## ordered AlP0.5Sb0.5 (Pmc2_1, no. 26)
r²SCAN+D3(BJ)-ATM results
lowest optical-branch frequency at the BZ center (negative for an imaginary mode): 57.52 cm^-1

## Ag3PS2Te2 (C2, no. 5)
MACE-MPA-0 (machine-learned potential) results
remark: doubtful: it relaxed to a cell whose proportions differ from the given one's by over 8%
lowest optical-branch frequency at the BZ center (negative for an imaginary mode): 33.86 cm^-1

## Ga4CO4 (Cmc2_1, no. 36)
SevenNet-0+D3(BJ) (machine-learned potential) results
ΘD (elastic): 409.3 K

## RhNi3 (I4/mmm, no. 139), in the unit cell of CoNi3
GGA-PBEsol results
remark: without LO-TO splitting
highest phonon wavenumber at q = 0 (without LO–TO splitting): 336 cm^-1

## Rb2Ca2SbBi (P4mm), +1.5% uniaxial strain along [100]
LDA results
volume per atom: 38.9 Å³/atom

## Zn3AsCl2I (Pm, no. 6)
MACE-MPA-0+D3(BJ) (machine-learned potential) results
compression modulus: 30 GPa

## BeZn4S4Se (Imm2, no. 44)
r²SCAN results
lowest optical-branch frequency at the BZ center (negative for an imaginary mode): 63.60 cm^-1
direction-averaged lattice contribution to the thermal conductivity at 300 K: 14.17 W/m-K
mean κ_lat of the monoisotopic crystal at T = 300 K: 14.76 W/m-K

## EuZn2GaSi (I4mm, no. 107)
HSE results
aggregate shear-wave velocity VS: 2.895 km s⁻¹
ΘD (elastic): 353.4 K

## LiCdSb (P6_3mc, no. 186)
GGA-PBEsol results
remark: without LO-TO splitting
highest phonon wavenumber at q = 0 (without LO–TO splitting): 213 cm^-1

## Sc2AsTe (R-3m, no. 166)
LDA results
volume per atom: 21.5 Å³/atom

## Cu3Ni (I4/mmm, no. 139)
r²SCAN-L results
volume per atom: 11.4 Å³/atom

## CdPbAs2 (P-4m2, no. 115)
HSE results
remark: doubtful: it includes the strain energy of another functional's geometry
formation energy per atom: -0.04 eV atom⁻¹

## NbTiMo4 (Cmmm)
SevenNet-l3i5 (machine-learned potential) results
volume per atom: 16.3 Å³/atom

## Sc6Sn2SiTe3 (C2/m), at 1 GPa
GGA-PBEsol results
lowest optical-branch frequency at the BZ center (negative for an imaginary mode): 64.91 cm^-1

## NiIn2 (Fm-3m, no. 225)
LDA results
remark: doubtful: the k-mesh, or the interpolation on it, may be too coarse
D(E) averaged from about 0.4 eV below to about 0.4 eV above EF: 0.383 states/eV per atom

## KErTe2 (R-3m, no. 166)
HSE results
maximum atom-resolved spin moment: 3.013 μB

## GeSi6C (R3m), +2.4% uniaxial strain along [1-100]
HSE results
ΔE vs. the undeformed cell: 5.369 meV atom⁻¹
σ (uniaxial, tension positive): 3.979 GPa

## Ge3C (R3m, no. 160), -2.25% axial strain in the [11-20] direction
r²SCAN results
unit cell dimension a: 3.628 Å
c: 18.18 Å
calculated density: 5.614 g/cm^3
avg. NN distance rNN: 2.113 Å
min. C–1NN distance: 1.992 Å
longest C–X distance (X = first-shell neighbor): 2.194 Å

## rhombohedral Ba2BiTaO6, biaxially strained by -1% in the (10-10) plane
HISS results
remark: doubtful: the cells may differ in a second way, such as a distortion that only some of them made, so their differences needn't come from the stated change
theoretical band gap: 3.95 eV
observed: Ba2BiTaO6 (R-3): band gap = 3.2 eV (film, 40 nm, optical absorption)

## ordered Sn0.5Si0.5S0.5Se1.5 (P3m1, no. 156)
LDA results
remark: doubtful: it includes the strain energy of another functional's geometry
formation energy per atom: -0.35 eV atom⁻¹

## ordered GaSn0.25Ge0.75Se (Cm, no. 8)
HSE06+D3(BJ) results
remark: doubtful: it includes the strain energy of another functional's geometry
ΔE_mix vs. R-3m GaGeSe and R-3m GaSnSe: 1.099 meV atom⁻¹

## ordered In0.5Ga0.5AlO3 (R-3, no. 148)
GGA-PBEsol results
volume per atom: 10.6 Å³/atom

## Ba2Ag2S2Se (C2/m, no. 12), +3% biaxial (001) strain at constant perpendicular cell length
HSE results
lowest optical-branch frequency at the BZ center (negative for an imaginary mode): 39.05 cm^-1

## AgPS3 (Immm, no. 71)
GGA-PBEsol results
volume per atom: 23.4 Å³/atom
observed: AgPS3 (C2/m): volume = 21.13 Å³/atom (diffraction)

## ordered Mg0.5Zn0.5Te (Pmc2_1, no. 26), biaxially strained by +1.2% in the (100) plane
r²SCAN results
lowest optical-branch frequency at the BZ center (negative for an imaginary mode): 40.53 cm^-1
ε∞ (isotropic average): 6.173
long-wavelength index of refraction (isotropic average): 2.485

## CdB2PbO6 (R-3, no. 148), biaxially strained by +1.2% in the (10-10) plane
HSE results
theoretical minimum direct energy gap: 3.288 eV

## Mg2Zn2HfSnO8 (C2/m, no. 12)
HSE results
remark: doubtful
hole effective mass mh* harmonically averaged over directions: 1.190 m0

## ordered Ge2.5Sn0.5N4 (R-3m, no. 166)
r²SCAN results
volume per atom: 10.5 Å³/atom

## ordered MgIn0.5Ga0.5 (P4/mmm, no. 123)
GGA-PBEsol results
theoretical band gap: 0.00 eV

## In4GaP4As (I-4m2), at 1 GPa
PET-OMAD-S (machine-learned potential) results
volume per atom: 24.5 Å³/atom

## Ca3GaN (Pm-3m, no. 221)
AM05 results
D(E) averaged from about 0.2 eV below to about 0.2 eV above EF: 0.724 states/eV per atom

## ZrNi2 (Fd-3m, no. 227)
EAM (force field) results
volume per atom: 13.4 Å³/atom
observed: volume = 13.78 Å³/atom (diffraction)